Compound  Symmetry  Case  Theory  Remark  Isotropic aggregate V$_{P}$ [km s⁻¹]  Aggregate shear-wave velocity V$_{S}$ [km s⁻¹]  Debye characteristic temperature from elastic data [K]  lab value
tetragonal InNiPd$_{2}$  P4/mmm  in the Pd$_{2}$AuIn lattice  PBEsol  -  3.918  2.018  265.7  -
cubic AsPdRu  F-43m  -  PET-OMat-S (machine-learned potential)  -  5.288  2.745  361.7  -
cubic Ge$_{5}$N$_{8}$Sn  F-43m  in the SnSi$_{5}$N$_{8}$ lattice  PET-OMAD-S (machine-learned potential)  -  8.994  4.597  734.7  -
VIn4  Im-3m  -  MACE-MPA-0 (machine-learned potential)  -  3.750  2.147  242.7  -
monoclinic Co$_{2}$Fe$_{5}$Ni$_{5}$  C2/m  -  PBEsol  -  6.207  3.246  489.8  -
Mn5Zn  Cmmm  on the lattice of Mn5Al  PBEsol  -  6.035  2.989  448.4  -
Ga4As3Bi  P-43m  -  PET-OMAD-S (machine-learned potential)  -  3.998  2.262  256.9  -
Mg4Co8Al3Si  Pm-3m  -  SevenNet-l3i5 (machine-learned potential)  -  6.433  3.377  489.2  -
cubic IrMnSnZr  F-43m  in the TiMnIrSn lattice  PBEsol  doubtful  6.032  3.127  426.2  -
tetragonal MnPt$_{6}$Ta  P4/mmm  -  rVV10  -  4.372  2.276  300.8  -
cubic MoReTa$_{2}$  Fm-3m  -  MACE-MPA-0 (machine-learned potential)  -  5.589  2.875  375.3  -
Cr4NiGaS8  F-43m  -  MACE-MPA-0 (machine-learned potential)  -  5.444  2.996  383.0  -
Lu4AsP3  Pm-3m  -  PBEsol  -  4.581  2.791  334.4  -
cubic NbO$_{12}$Rb$_{4}$Ta$_{3}$  Im-3m  -  SevenNet-0 (machine-learned potential)  -  6.849  4.019  556.1  -
monoclinic Cd$_{3}$Fe$_{2}$Y$_{4}$  P2/m  -  r2SCAN  -  3.854  2.074  241.0  -
tetragonal CdFe$_{2}$Ti  P4/mmm  -  r2SCAN  doubtful  4.773  2.610  350.3  -
cubic AlPtW$_{6}$  Pm-3  -  PBEsol  -  5.280  2.888  385.5  -
monoclinic Ag$_{2}$F$_{2}$SeSr$_{2}$Te  Cm  -  PBEsol  -  3.741  1.971  239.1  -
B1 gallium mononitride  -  -  PET-MAD-S 1.6 (machine-learned potential)  -  7.829  4.492  704.2  GaN (P63mc): longitudinal speed of sound = 7.799 km/s (single crystal, average of measured single-crystal elastic constants), transverse speed of sound = 4.444 km/s (single crystal, average of measured single-crystal elastic constants), Debye temperature = 600 K (298 K)
cubic Al$_{2}$CoNi  Fm-3m  -  PET-OMat-S (machine-learned potential)  -  6.431  3.304  483.0  -
cubic GeSn  F-43m  -  PBEsol  -  4.100  2.353  254.4  -
cubic CoMo$_{4}$Rh  F-43m  in the Cr$_{4}$CoRh lattice  SevenNet-l3i5 (machine-learned potential)  -  8.998  2.938  430.1  -
monoclinic AgCoRu$_{6}$  P2/m  -  PBEsol  -  6.317  3.550  494.6  -
Fe3C2  Cmcm  -  PBEsol  -  7.598  3.710  613.4  -
bcc elemental iron  -  -  EAM (force field)  -  5.892  3.194  466.5  longitudinal speed of sound = 5950 m/s, or 5.95 km/s (298 K, electrolytic iron), transverse speed of sound = 3.26 km/s, Debye temperature = 470 K (compiled low-temperature limit)
cubic O$_{7}$Sc$_{2}$Ti$_{2}$  Fd-3m  -  CHGNet 0.3.0 (machine-learned potential)  -  8.082  4.051  609.7  -
vacancy-ordered double perovskite cesium hexabromotellurate(IV)  Fm-3m  -  CHGNet 0.3.0 (machine-learned potential)  -  1.530  0.611  60.27  -
cubic copper(I) tetrathiophosphate (Cu$_{3}$PS$_{4}$)  P-43m  -  PET-OMAD-S (machine-learned potential)  -  5.656  2.781  363.4  -
NbIrCu4  F-43m  -  HISS  -  5.373  2.778  397.9  -
tetragonal Fe$_{4}$V$_{5}$W  P4/mmm  -  rVV10  -  5.920  2.842  407.9  -
TiPd7  Fm-3m  at 3 GPa  SevenNet-l3i5 (machine-learned potential)  -  5.173  2.395  324.7  -
cubic CoFeInTi  F-43m  -  MACE-MPA-0 (machine-learned potential)  -  5.221  2.807  385.0  -